Calculated properties

With r²SCANh, we obtain for Na3AsS4 (I-43m) a volume per atom of 22 Å3/atom. With PBEsol, we obtain for BaSr3Ag4In4 (Pm) a bulk modulus B of 44 GPa. Calculations on ScGa2Al2N5 (R3m) ((0001) plane strained biaxially by +0.5%) with PBEsol yield a lowest optical phonon frequency at Γ (imaginary shown as negative) of 65.04 cm-1. Calculations on MgGa2GeN4 (I-42m) with PET-OMAD-S (machine-learned potential) (remark: without LO-TO splitting) yield a highest phonon wavenumber at q = 0 (without LO–TO splitting) of 695 cm-1. With PBEsol+DMFT, we obtain for Ni3Si (Pm-3m) (+6.75% shear deformation between [110] and [001]) a largest long-lived d-shell local moment in the paramagnetic state of 0.079 μB, a largest instantaneous d-shell moment m_inst of 1.002 μB and a quasiparticle mass enhancement of 1.475. With PBEsol, we obtain for K2BaMo2O8 (R-3m) (ε_[1-100] = -1%, uniaxial) a volume per atom of 17 Å3/atom. With PBEsol, we obtain for LaAu2Cd2 (I4/mmm) a volume per atom of 23 Å3/atom. With PBEsol, we obtain for chalcopyrite NaPN2 (I-42d) (remark: doubtful) a direction-averaged hole mass mh (harmonic mean) of 1.488 m0. With r2SCAN, we obtain for InBi (F-43m) a bulk modulus B of 36 GPa. With revTPSS, we obtain for BaCu2Ga2 (I4/mmm) (remark: doubtful: it includes the strain energy of another functional's geometry) an E_f of -0.2 eV/atom. Calculations on SrCaSn2TeS3 (Pm) with r2SCAN yield an a-axis lattice constant of 7.520 Å, a unit-cell edge length b of 4.199 Å, a unit-cell parameter c of 7.681 Å, a density ρ of 4.246 g/cm3, an average nearest-neighbor distance of 2.760 Å and a conventional unit-cell parameter β of 108.3 °. Calculations on SrSnS2 (R-3m) with vdW-DF2 yield a lowest optical phonon frequency at Γ (imaginary shown as negative) of 30.31 cm-1. Calculations on Hf4Au4In3Ga (P-43m) with LDA yield an electron band mass of 0.33 m0. With r2SCAN, we obtain for Mo6GeSi (Pm-3) an E_f of -0.2 eV/atom. With r2SCAN, we obtain for Cs2RbSbF6 (Fm-3m) (remark: without LO-TO splitting) a highest phonon wavenumber at q = 0 (without LO–TO splitting) of 461 cm-1. Calculations on In4AlAs3Sb2 (R3m) (+0.75% biaxial strain in the (0001) plane) with MACE-MPA-0 (machine-learned potential) yield an energy difference ΔE with respect to the unstrained lattice of 0.988 meV/atom and a ⟨σ∥⟩ (tension positive) of 0.681 GPa. With r²SCAN+D3(BJ), we obtain for Mg3CdHg2Se2Te4 (P1) an electron band mass of 0.14 m0. Calculations on BaRuFeO6 (P312) with r2SCAN yield a net spin moment of 0.7 Bohr magnetons per atom. With PBEsol, we obtain for SrO2 (Immm) (ε_[100] = +2%, uniaxial) a volume per atom of 15 Å3/atom. When unstrained SrO2 (I4/mmm) is measured, the volume is 13.76 Å³/atom (diffraction). With SevenNet-0 (machine-learned potential), we obtain for MnNi2Ga (P4/mmm) (on the lattice of MnIr2Ga) (remark: doubtful: it relaxed to a cell whose proportions differ from the given one's by over 8%) a lowest optical phonon frequency at Γ (imaginary shown as negative) of 43.78 cm-1. Calculations on stannite Cu2CdGeSe4 (I-42m) ((001) plane strained biaxially by -3.6%) with r2SCAN yield an energy difference ΔE with respect to the unstrained lattice of 14.35 meV/atom and a ⟨σ∥⟩ (tension positive) of -2.842 GPa. Calculations on B2NP (P3m1) (under an applied pressure of 16 GPa) with HSE06 yield a calculated Eg (direct) of 2.013 eV. Calculations on NiAu2Zn3 (P4/mmm) with optB88-vdW yield a DOS within ~0.2 eV of EF of 0.353 states/eV per atom. With r2SCAN, we obtain for TaNi6Sn (P4/mmm) a volume per atom of 12 Å3/atom. With LDA, we obtain for CdMgSSe (R3m) ((0001) plane strained biaxially by +0.75%) a volume per atom of 25 Å3/atom. With vdW-DF3-opt2, we obtain for ZnHg3Se4 (Amm2) an E_f of -0.2 eV/atom. Calculations on Ruddlesden-Popper Sr3Fe2O6 (I4/mmm) with rigid-ion Morse (force field) (remark: not the ground state; without LO-TO splitting) yield a highest phonon wavenumber at q = 0 (without LO–TO splitting) of 644 cm-1. Calculations on YSc2Al2N5 (Cm) with PET-OMAD-S+D3(BJ) (machine-learned potential) yield a Debye temperature (elastic) of 815.5 K. With r2SCAN, we obtain for BeAg2GeTe3Se (P1) an E_f of -0.2 eV/atom. With r²SCAN+rVV10, we obtain for MgMnO2 (P4/mmm) (remark: not the ground state) a volume per atom of 10 Å3/atom. With PBEsol, we obtain for CdZn2SSe2 (Cm) (ε_[100] = +3%, uniaxial) a lowest optical phonon frequency at Γ (imaginary shown as negative) of 53.30 cm-1. Calculations on Cu2ZnSnS3Se (P1) (ε_[010] = +1%, uniaxial) with PET-OMAD-S+D3(BJ) (machine-learned potential) yield a volume per atom of 20 Å3/atom.